First-principles data

HSE06+D3 run on ZrS2 (space group P63mc), +0.5% biaxial strain in the (0001) plane finished: computed energy band gap = 1.9 eV [experiment: unstrained ZrS2 (1T, P-3m1): band gap 1.7 eV]
DFT (LDA) run on B20-type manganese monogermanide, spin-parallel state finished: D(E) averaged from about 0.2 eV below to about 0.2 eV above EF = 0.982 states/eV per atom, spin polarization ratio near the Fermi energy = -18.38 %, max. atomic spin moment ms = 1.076 μB [experiment: MnGe (B20 cubic, P213): ordered moment 1.83 μB (for Mn, 10 K, neutron powder diffraction)]